Formula; Space group; Case; Functional; Result; expt.
potassium sodium chromium hydride K₂NaCrH₆; Fm-3m, cubic; -; r²SCAN; "unit cell dimension a 8.093 Å; ρ_calc 1.995 g/cm³; mean nearest-neighbour distance 2.029 Å; min. internuclear distance 1.749 Å"; -
PbZrO3; Pbam; Ag substituting for Pb (8-fold site), 1 in 8; r²SCAN; "unit cell dimension a 5.851 Å; cell parameter along the b axis 11.69 Å; unit-cell edge length c 8.235 Å; avg. dopant–NN distance (8 neighbors) 2.846 Å; ΔV_atom/V_atom -2.108 %"; -
cesium neodymium mercury selenide CsNdHgSe₃; Cmcm, orthorhombic; -; PBEsol; "unit cell dimension a 4.318 Å; cell parameter along the b axis 15.82 Å; unit-cell edge length c 11.11 Å"; a = 4.32, b = 15.777, c = 11.198 Å (153 K, diffraction, on the paper's own axes)
Mn-Ga compound MnGa₄; R-3m, rhombohedral; chromium-on-manganese substitution, 1/6 substitution; PBEsol; "unit cell dimension a 7.814 Å; unit-cell edge length c 4.782 Å; avg. dopant–NN distance (8 neighbors) 2.399 Å; ΔV_atom/V_atom 0.393 %"; -
CuBC₄N₄; P-43m, cubic; chlorine-on-copper substitution, 1/4 substitution; r²SCAN; "unit cell dimension a 5.478 Å; avg. dopant–NN distance (4 neighbors) 2.454 Å; ΔV_atom/V_atom 5.244 %"; -
B2 PdCu; Pm-3m; Si substituting for Pd, 1 in 16; r²SCAN; "unit cell dimension a 2.971 Å; avg. dopant–NN distance (8 neighbors) 2.502 Å; ΔV_atom/V_atom -0.850 %"; -
In₄Ga₄Se₇Te; P1, triclinic; zinc-on-indium substitution (site 1 of 4), 1/8 substitution; rVV10; "unit cell dimension a 3.995 Å; cell parameter along the b axis 6.968 Å; unit-cell edge length c 16.81 Å; avg. dopant–NN distance (4 neighbors) 2.533 Å; ΔV_atom/V_atom -1.828 %"; -
Y-Pt compound Y₂Pt; Pnma, orthorhombic; aluminum-on-platinum substitution, 1/8 substitution; r²SCAN; "unit cell dimension a 7.165 Å; cell parameter along the b axis 4.815 Å; unit-cell edge length c 8.859 Å; avg. dopant–NN distance (7 neighbors) 3.083 Å; ΔV_atom/V_atom 1.147 %"; -
BaNiO3; P63mc; Se substituting for Ni, 1 in 6; PBEsol; "unit cell dimension a 5.602 Å; unit-cell edge length c 4.884 Å; avg. dopant–NN distance (6 neighbors) 1.820 Å; ΔV_atom/V_atom 2.485 %"; -
FeSi-type RuSi; -; platinum-on-silicon substitution, 1/16 substitution; r²SCAN; "unit cell dimension a 4.726 Å; avg. dopant–NN distance (13 neighbors) 2.732 Å; ΔV_atom/V_atom 1.107 %"; -
δ-AuSn; P63/mmc; Y substituting for Sn, 12.5% Y; r²SCAN; "unit cell dimension a 4.365 Å; unit-cell edge length c 5.594 Å; avg. dopant–NN distance (6 neighbors) 2.959 Å; ΔV_atom/V_atom 0.810 %"; -
YbBr2; Pbca; -; HSE06; "unit cell dimension a 7.163 Å; cell parameter along the b axis 14.01 Å; unit-cell edge length c 7.389 Å; ρ_calc 5.963 g/cm³; mean nearest-neighbour distance 2.974 Å; min. internuclear distance 2.945 Å"; a = 7.107 Å (single crystal, 293 K, single-crystal X-ray diffraction, on the paper's own axes)
hexagonal Ga2S3; P61; Ti substituting for Ga (site 1 of 2), 1 in 12; HSE06; "unit cell dimension a 6.549 Å; unit-cell edge length c 18.08 Å; avg. dopant–NN distance (4 neighbors) 2.443 Å; ΔV_atom/V_atom 0.500 %"; -
GaAl₆P₃As₄; C2/m, monoclinic; beryllium-on-aluminum substitution (next to 5 As and 1 P), 1/18 substitution; PBEsol; "unit cell dimension a 12.11 Å; cell parameter along the b axis 3.612 Å; unit-cell edge length c 11.00 Å; avg. dopant–NN distance (6 neighbors) 2.533 Å; ΔV_atom/V_atom -0.868 %"; -
Ba2AgZn3; Fmmm; Cd substituting for Ag, 1 in 4; r²SCAN; "unit cell dimension a 9.008 Å; cell parameter along the b axis 9.406 Å; unit-cell edge length c 16.29 Å; avg. dopant–NN distance (3 neighbors) 2.803 Å; ΔV_atom/V_atom 0.834 %"; -
V5Se4; I4/m; -; r²SCAN; "unit cell dimension a 9.265 Å; unit-cell edge length c 3.340 Å; ρ_calc 6.609 g/cm³; mean nearest-neighbour distance 2.483 Å; min. internuclear distance 2.465 Å"; -
Heusler NbCo₂Al; -; copper-on-cobalt substitution, doped with 6.25% copper; r²SCAN; "unit cell dimension a 5.951 Å; avg. dopant–NN distance (8 neighbors) 2.604 Å; ΔV_atom/V_atom 0.782 %"; -
GaSbO₄; Pnc2, orthorhombic; -; r²SCAN; "unit cell dimension a 5.001 Å; cell parameter along the b axis 4.557 Å; unit-cell edge length c 5.588 Å; ρ_calc 6.663 g/cm³; mean nearest-neighbour distance 1.962 Å; mean Ga–neighbor distance (6 nearest neighbors) 1.998 Å"; GaSbO4 (rutile, P42/mnm): density = 6.54 g/cm³
Ca-Ag-In-Ga compound Ca₄Ag₂InGa; R-3m, rhombohedral; zinc-on-gallium substitution, 1/4 substitution; r²SCAN; "unit cell dimension a 5.261 Å; unit-cell edge length c 25.75 Å; avg. dopant–NN distance (8 neighbors) 3.204 Å; ΔV_atom/V_atom 0.051 %"; -
Nb-Mn-Al compound Nb₂Mn₃Al; P6₃/mmc, hexagonal; zirconium-on-niobium substitution, 1/12 substitution; PBEsol; "unit cell dimension a 4.826 Å; unit-cell edge length c 7.993 Å; avg. dopant–NN distance (16 neighbors) 2.894 Å; ΔV_atom/V_atom 0.650 %"; -
Sr-Ir-Ni compound Sr₂IrNi; R3m, rhombohedral; palladium-on-iridium substitution, 1/7 substitution; r²SCAN; "unit cell dimension a 4.191 Å; avg. dopant–NN distance (3 neighbors) 2.508 Å; ΔV_atom/V_atom 0.305 %"; -
magnesium cadmium mercury telluride MgCd₂Hg₄Te₇; P1, triclinic; indium-on-mercury substitution (site 2 of 4), 1/8 substitution; r²SCAN; "unit cell dimension a 4.674 Å; cell parameter along the b axis 10.38 Å; unit-cell edge length c 11.35 Å; avg. dopant–NN distance (4 neighbors) 2.868 Å; ΔV_atom/V_atom 1.272 %"; -
Na-Bi compound Na₃Bi; P-3c1, trigonal; -; r²SCAN; "unit cell dimension a 9.404 Å; unit-cell edge length c 9.627 Å"; -
Pt-Au compound PtAu₃; Pmm2, orthorhombic; zinc-on-platinum substitution, 1/8 substitution; r²SCAN; "unit cell dimension a 2.851 Å; cell parameter along the b axis 4.813 Å; unit-cell edge length c 4.931 Å; avg. dopant–NN distance (12 neighbors) 2.858 Å; ΔV_atom/V_atom -0.138 %"; -